* testibiopalladite (PdSbTe): r2SCAN meta-GGA shear elastic modulus 36 GPa, Young's modulus 94 GPa
* tetragonal Sn2Ga2Ir3 in I4/mmm, tetragonal: r2SCAN meta-GGA shear elastic modulus 44 GPa, Young's modulus 117 GPa
* orthorhombic boron thiophosphate (BPS4) in I222, orthorhombic: r²SCAN+rVV10 shear elastic modulus 10 GPa, Young's modulus 25 GPa
* FeO2 in P42/mnm: r²SCAN+U shear elastic modulus 68 GPa, Young's modulus 177 GPa
* Sr2PdO3 in Immm: r2SCAN meta-GGA shear elastic modulus 63 GPa, Young's modulus 159 GPa
* orthorhombic PdBa2O3 in Immm, orthorhombic: r2SCAN meta-GGA shear elastic modulus 47 GPa, Young's modulus 122 GPa
* K2BeO2 in P21/c: r2SCAN meta-GGA shear elastic modulus 14 GPa, Young's modulus 37 GPa
* trigonal Hf2CO2 in P-3m1, trigonal: r2SCAN meta-GGA shear elastic modulus 124 GPa, Young's modulus 318 GPa
* LuOF in F-43m: r2SCAN meta-GGA shear elastic modulus 79 GPa, Young's modulus 204 GPa
* ScBe3AlC3 in R3m: r2SCAN meta-GGA shear elastic modulus 168 GPa, Young's modulus 388 GPa
* rhombohedral RhCoO3 in R-3, rhombohedral: r2SCAN meta-GGA shear elastic modulus 137 GPa, Young's modulus 351 GPa
* double perovskite Ba2ScTaO6 in Fm-3m: r2SCAN meta-GGA shear elastic modulus 103 GPa, Young's modulus 255 GPa
* rhombohedral YLiS2 in R-3m, rhombohedral: r2SCAN meta-GGA shear elastic modulus 31 GPa, Young's modulus 77 GPa
* Mg2SiO4 in Fd-3m: r2SCAN meta-GGA shear elastic modulus 129 GPa, Young's modulus 316 GPa [expt.: shear modulus = 119 GPa (γ, ringwoodite, spinel, single crystal, 298 K); Mg2SiO4 (Pnma): Young's modulus = 198 GPa (296 K, from the bulk modulus and Poisson's ratio measured by Chung)]
* trigonal yttrium oxysulphide: r2SCAN meta-GGA shear elastic modulus 71 GPa, Young's modulus 179 GPa
* Be4P6N12Se in I-43m: r2SCAN meta-GGA shear elastic modulus 113 GPa, Young's modulus 277 GPa
* pyrochlore samarium dititanate: r2SCAN meta-GGA shear elastic modulus 107 GPa, Young's modulus 274 GPa
* ZrNF in P21/c: r2SCAN meta-GGA shear elastic modulus 66 GPa, Young's modulus 173 GPa
* AuAlO2 in R-3m: r2SCAN meta-GGA shear elastic modulus 78 GPa, Young's modulus 205 GPa
* marcasite iron(II) disulfide: r2SCAN meta-GGA shear elastic modulus 136 GPa, Young's modulus 316 GPa [expt.: FeS2 (pyrite, Pa-3): shear modulus = 132.5 GPa, Young's modulus = 299.9 GPa]
* Tl2SnO3 in Cmcm: r2SCAN meta-GGA shear elastic modulus 10 GPa, Young's modulus 26 GPa
* rhombohedral ScNaS2 in R-3m, rhombohedral: r2SCAN meta-GGA shear elastic modulus 39 GPa, Young's modulus 95 GPa
* c-boron phosphide: r²SCAN+rVV10 shear elastic modulus 174 GPa, Young's modulus 390 GPa [expt.: shear modulus = 136 GPa, Young's modulus = 324 GPa]